{"formula": "trigonal Ru₂SrSe₆", "sg": "P-31m", "xc": "PET-OMAD-S (machine-learned potential)", "volume [Å³ per atom]": 22.2}
{"formula": "A15 PtMo₃", "case": "(001) biaxial strain, ε = -1%", "xc": "MS1", "volume [Å³ per atom]": 15.1, "measured": "unstrained PtMo3 (Pm-3n): volume = 15.50 Å³/atom (diffraction)"}
{"formula": "rhombohedral InMg₂N", "sg": "R-3m", "xc": "DFT (PBEsol)", "volume [Å³ per atom]": 16.8}
{"formula": "tetragonal Zr₃Sr₄O₁₀", "sg": "I4/mmm", "case": "+2% uniaxial strain parallel to [100]", "xc": "HSE06 hybrid DFT", "volume [Å³ per atom]": 14.9}